[SevenNet-0 (machine-learned potential)] VMo3Ge4Si4 in Imm2, -1.2% biaxial strain parallel to (001): volume = 14.1 Å³ per atom
[HSE06@PBE] delafossite AgAlO2 in R-3m, ε = -3.6% along [0001], all other strain components zero: theoretical band gap = 3.23 eV; vs experiment: unstrained AgAlO2 (3-layer polytype, R-3m): band gap = 3.2 eV (powder, diffuse reflectance)
[MACE-MPA-0+D3(BJ) (machine-learned potential)] BaMgHfTiO6 in F-43m: volume = 12.9 Å³ per atom
[PBEsol] Pb3HfTi2O9 in Cmmm: density = 9.089 g/cm³, mean distance to the nearest neighbour = 2.090 Å, lattice constant a = 5.626 Å, lattice constant b = 16.87 Å, lattice constant c = 4.002 Å, mean distance from the Hf site to its 6 nearest neighbours = 2.045 Å
[PBE+U] GdRuGe in Pnma: volume = 19.3 Å³ per atom
[PBEsol] Ti3C2Ge MAX phase, -1.6% biaxial strain parallel to (0001): lattice constant a = 3.018 Å, lattice constant c = 17.88 Å, density = 5.656 g/cm³, mean distance to the nearest neighbour = 2.188 Å, shortest distance from Ge to its first shell of neighbours = 2.724 Å, longest distance from Ge to its first shell of neighbours = 3.018 Å; vs experiment: unstrained Ti3C2Ge (312 MAX phase, P63/mmc): density = 5.6 g/cm³; unstrained Ti3C2Ge (Ti3SiC2 type, P63/mmc): a = 3.077, c = 17.76 Å
[PBEsol] ordered PbTi0.5Zr0.5O3 in P4/mmm: formation energy = -2.41 eV per atom
[rVV10] CdI2 in R-3m: elastic constant C33 = 27.07 GPa, elastic constant C44 = 6.01 GPa
[PET-OMAD-S+D3(BJ) (machine-learned potential)] ordered Na0.5K0.5TaO3 in R3, at 2 GPa: volume = 12.1 Å³ per atom
[MACE-MPA-0 (machine-learned potential)] FeAl2B6 in R-3m: formation energy = 0.00 eV per atom
[CHGNet 0.3.0 (machine-learned potential)] ZnSnCl6, freestanding sheet, constrained to the ZnGeCl6 lattice: lowest optical phonon at the zone centre (negative if imaginary) = 67.66 cm⁻¹
[PBEsol] AgCu2AuSn2 in I4mm: volume = 17.8 Å³ per atom
[PET-OMat-S (machine-learned potential)] Pd2CuSn in P-6m2: elastic constant C11 = 108.5 GPa, elastic constant C12 = 116.0 GPa, elastic constant C13 = 90.42 GPa, elastic constant C33 = 188.1 GPa, elastic constant C44 = 49.05 GPa
[PBEsol] Co2NiSi6 in Immm, at 8 GPa: longest distance from Si to its first shell of neighbours = 2.655 Å, change in volume = -3.814 %
[LDA] cubic BAs in F-43m, +0.5% biaxial strain parallel to (001): theoretical smallest direct gap = 3.294 eV; vs experiment: unstrained BAs (zinc blende, F-43m): smallest direct gap = 4.12 eV (300 K, spectroscopic ellipsometry)
[PET-OMat-S (machine-learned potential)] FeSi-type RuSi in P213 (remark: without LO-TO splitting): highest zone-center phonon = 430 cm⁻¹
[PBEsol] SrMnBi2 in P4/nmm: lattice constant a = 4.502 Å, lattice constant c = 11.21 Å, density = 8.198 g/cm³, mean distance to the nearest neighbour = 3.045 Å
[r2SCAN+D3(BJ)] Al3Sb2As in P3m1: volume = 26.8 Å³ per atom
[RPBE] breithauptite (NiSb), starting from the P63/mmc structure: density of states within about 0.2 eV of the Fermi level = 0.537 states/eV per atom, mean Fermi velocity = 5.953 10⁵ m/s
[PBE] CaBeCoGe2 in P4/nmm: magnetic moment = 0.00 μB per atom
[PET-OMat-S (machine-learned potential)] BaSrTi2O6 in Fm-3m, -3% uniaxial strain along [111]: volume = 12.5 Å³ per atom
[PBEsol] ordered La4N2S1.5Se1.5 in Pm, (001) plane strained biaxially by -2.25%, remaining dimensions unchanged: theoretical smallest direct gap = 1.416 eV
[HSE06@PBE] Sr4As2O in I4/mmm: theoretical smallest direct gap = 2.052 eV
[HSE06@PBE] WSeTe in P63mc, +1.5% biaxial strain parallel to (0001): theoretical band gap = 1.02 eV
[MACE-MPA-0+D3(BJ) (machine-learned potential)] Rb3BiCl6 in Fm-3m: volume = 37.8 Å³ per atom
[PET-OMat-S (machine-learned potential)] Nb2C in P-3m1: formation energy = -0.50 eV per atom; vs experiment: Nb2C (Co2N type): formation enthalpy = -44.5 kcal/mol (298 K)
[LAK] α-Sr3P2O8 in R-3m, ε = +2% along [11-20], all other strain components zero: hole mass (harmonic mean over directions) = 2.232 m_e, energy relative to the unstrained cell = 2.207 meV/atom, uniaxial stress, positive in tension = 2.974 GPa
[PET-OMAD-S (machine-learned potential)] ordered InP0.125As0.75Sb0.125 in Pmm2: bulk modulus = 52 GPa
[PBEsol] SnS2 in Fd-3m, +0.5% biaxial strain parallel to (001): theoretical smallest direct gap = 1.053 eV; vs experiment: unstrained SnS2 (P-3m1): smallest direct gap = 2.88 eV (optical measurement)
[vdW-DF-C09] Al3B5N8 in Imm2, at 1.5 GPa (remark: doubtful): hole mass (harmonic mean over directions) = 1.147 m_e
[PBE] CoCu2 in Fm-3m: formation energy = 0.66 eV per atom
[r2SCAN] CuCd in Pm-3m, +1% biaxial strain parallel to (001): lowest optical phonon at the zone centre (negative if imaginary) = 158.1 cm⁻¹